barium yttrium copper oxide Ba2YCu3O7 (Pmmm)
functional: HSEsol
unit-cell edge length a: 3.800 Å
b lattice parameter: 3.816 Å
c-axis length: 11.562 Å
measured: a = 3.812, b = 3.881, c = 11.63 Å (diffraction, on the paper's own axes)

barium yttrium tantalum oxide Ba2YTaO6 (Fm-3m)
functional: LDA
heat of formation: -3.54 eV per atom

kalininite (ZnCr2S4)
functional: LDA
spin magnetic moment of Cr: 2.40 μB

Na2ZnGe2Se6 (I4/mcm)
functional: r2SCAN-L
V/N: 26.4 A^3/atom
measured: volume 25.62 Å³/atom (293 K, diffraction)

AlB2-type MnB2
functional: rev-vdW-DF2
spin magnetic moment of Mn: 2.18 μB
measured: ordered moment 2.6 μB (for Mn, 77 K)

cubic Laves phase ScIr2
functional: r2SCAN
cohesive energy (E_c): 6.88 eV per atom

double perovskite Ca3WO6
functional: r2SCAN+D4
unit-cell edge length a: 5.514 Å
b lattice parameter: 5.801 Å
c-axis length: 9.666 Å
interaxial angle β: 124.47 °
measured: a = 5.546, b = 5.809 Å (powder X-ray diffraction, on the paper's own axes)

Cs2ZnGe3Te8 (P212121)
functional: AM05
V/N: 38.3 A^3/atom
measured: volume 35.86 Å³/atom (293 K, diffraction)

Ruddlesden-Popper Sr2TiO4 (I4/mmm)
functional: AM05
remark: without LO-TO splitting
top zone-centre optical mode: 553 cm-1
measured: highest zone-centre phonon 578 cm⁻¹ (powder, Raman)

niggliite (PtSn)
functional: r2SCANh
unit-cell edge length a: 4.121 Å
c-axis length: 5.466 Å
measured: a = 4.111, c = 5.446 Å (niggliite)

cesium copper zirconium sulfide CsCuZrS3 (Cmcm), geometry optimized with r2SCAN
functional: HISS
computed VBM–CBM gap: 1.89 eV
measured: band gap 1.42 eV (diffuse reflectance)

skutterudite CeFe4P12
functional: HSEsol
unit-cell edge length a: 7.666 Å
measured: a = 7.792 Å (filled skutterudite, X-ray diffraction)

CdCr2Se4 spinel
functional: r2SCAN0
total magnetic moment per atom: 0.86 μB per atom
measured: saturation moment per atom 0.803 μB (spinel)

terbium iron garnet (Tb3Fe5O12)
functional: r2SCAN+rVV10
remark: 4f moments left out
total magnetic moment per atom: 0.25 μB per atom
measured: saturation moment per atom 0.91 μB (garnet, 0 K)

chromium sulfide CrS (C2/c)
functional: PBEsol
spin magnetic moment of Cr: 1.85 μB
measured: ordered moment 3.4 μB (monoclinic, for Cr, neutron diffraction)

barium manganese phosphide BaMn2P2 (I4/mmm)
functional: r2SCAN0
computed smallest direct gap: 2.29 eV

FeB-type MnB
functional: BEEF-vdW, with its ensemble's spread
heat of formation: -0.51 eV per atom
measured: formation enthalpy -0.3903 eV/atom (298 K)

pyrochlore Y2Ti2O7
functional: HSEsol
remark: the highest polar mode's
TO phonon frequency at Γ: 563 cm-1

Pr-Ni compound PrNi5 (P6/mmm)
functional: revPBE+D3
unit-cell edge length a: 4.907 Å
c-axis length: 3.921 Å
measured: a = 4.968, c = 3.973 Å (D2d)

tungsten chloride WCl4 (C2/m)
functional: HSEsol
unit-cell edge length a: 12.368 Å
b lattice parameter: 6.380 Å
c-axis length: 8.372 Å
interaxial angle β: 130.38 °
measured: a = 11.782, b = 6.475, c = 8.062 Å (single crystal, single-crystal X-ray diffraction, on the paper's own axes)

K3Ta2AsS11 (Cc)
functional: LAK
V/N: 25.7 A^3/atom
measured: volume 24.22 Å³/atom (100 K, diffraction)

TlBiS2 (R-3m)
functional: HSE06+D3
computed VBM–CBM gap: 0.74 eV
measured: band gap 0.4 eV

L21 Ni2HfGa
functional: BLYP
unit-cell edge length a: 6.176 Å
measured: a = 6.045 Å (diffraction)

green phase BaGd2CuO5
functional: r2SCANh
unit-cell edge length a: 12.272 Å
b lattice parameter: 5.710 Å
c-axis length: 7.227 Å
measured: a = 12.321, b = 5.724, c = 7.226 Å (diffraction, on the paper's own axes)

LaCuOTe (P4/nmm)
functional: PBEsol
V/N: 19.6 A^3/atom

orthorhombic SiP
functional: MS2
unit-cell edge length a: 3.511 Å
b lattice parameter: 20.483 Å
c-axis length: 14.925 Å
measured: a = 3.526, b = 20.563, c = 13.666 Å (single crystal, 293 K, single-crystal X-ray diffraction, on the paper's own axes)

cubic BaF2, geometry optimized with r2SCAN
functional: PBEsol
remark: on the structure from r²SCAN, of the electrons alone, at long wavelengths
refraction index: 1.55
n_max − n_min: 0.000
measured: refractive index 1.49 (at 325 nm)

honeycomb Na2IrO3
functional: r2SCAN0
unit-cell edge length a: 5.453 Å
b lattice parameter: 9.227 Å
c-axis length: 5.532 Å
interaxial angle β: 109.25 °
measured: a = 5.427, b = 9.395, c = 5.614 Å (monoclinic honeycomb, single crystal, x-ray diffraction, on the paper's own axes)

orthorhombic BiTaO4
functional: HSE06
computed smallest direct gap: 4.54 eV
measured: BiTaO4 (P-1): band gap 2.77 eV (powder, UV-visible diffuse reflectance)

CaSnSiO5 (C2/c)
functional: B3LYP
V/N: 12.6 A^3/atom
measured: volume 12.17 Å³/atom (diffraction)

sanmartinite (ZnWO4)
functional: LAK
B_0: 151 GPa
measured: bulk modulus 145 GPa (wolframite, powder, high-pressure x-ray diffraction)

tantalum nitride Ta3N5 (Cmcm)
functional: PBE
unit-cell edge length a: 3.902 Å
b lattice parameter: 10.310 Å
c-axis length: 10.344 Å
measured: a = 3.886, b = 10.212, c = 10.262 Å (diffraction, on the paper's own axes)